C17H10FN3O2 (P-1): theory against experiment

Volume: calculated: rVV10 9.671 Å³/atom; r²SCAN+rVV10 9.52 Å³/atom | experiment: 10.26 Å³/atom (293 K, diffraction)